| crystal | space group | system | measured | theory | remark | result |
|---|---|---|---|---|---|---|
| Mn3InC | Pm-3m | on the lattice of Ti3InC | - | DFT (PBEsol) | - | mean density of states in a window of roughly ±0.2 eV centred on E_F 0.702 states/eV per atom; spin polarization near E_F -36.76 %; maximum local spin moment 2.898 Bohr magnetons |
| Sn2Si3C4Ge | R3m | - | - | rev-vdW-DF2 | - | mean density of states in a window of roughly ±0.2 eV centred on E_F 0.182 states/eV per atom |
| MgCdZnO₃ | Cm, #8 | - | - | SevenNet-l3i5 (machine-learned potential) | - | wavenumber of the lowest-lying optical phonon at the Brillouin zone centre (negative if imaginary) 88.29 cm⁻¹ |
| KH | Fm-3m | - | - | DFT-LDA | - | calculated bandgap energy 3.04 eV |
| GaAl₃As₃Sb | Cm, #8 | [001]–[010] shear strain: +3% | - | DFT-LDA | - | mean nearest-neighbour distance 2.456 angstrom; shortest center-to-vertex distance in the As coordination polyhedron 2.421 angstrom; distance from As to its farthest first-shell neighbor 2.489 angstrom |
| cubic SRO | Pm3̄m, #221 | - | SrRuO3 (Pnma): ordered moment = 1.4 μB (for Ru, neutron powder diffraction) | rSCAN | - | mean density of states in a window of roughly ±0.2 eV centred on E_F 0.227 states/eV per atom; spin polarization near E_F -61.56 %; maximum local spin moment 1.486 Bohr magnetons |
| Ga₆BSi₂ | P6̄2m, #189 | - | - | r2SCAN meta-GGA | - | atomic volume 15.9 Å³/atom |
| YSc₂N₃ | P4/mmm, #123 | - | - | DFT (PBEsol) | - | heat of formation -1.94 eV/atom |
| bixbyite yttrium(III) oxide | - | - | - | mBJ | - | electron effective mass 1.19 m_e |
| α-copper indium diselenide | - | - | volume = 24.26 Å³/atom (diffraction) | RPBE | - | atomic volume 27.5 Å³/atom |
| LuTaO4 | P-4m2 | - | LuTaO4 (P2/c): volume = 11.92 Å³/atom (diffraction) | LAK | - | atomic volume 11.4 Å³/atom |
| Al₂GaNP₂ | P3m1, #156 | external pressure of 1.5 GPa | - | DFT (PBE) | without LO-TO splitting | highest-frequency Γ mode without LO–TO splitting 677 cm⁻¹ |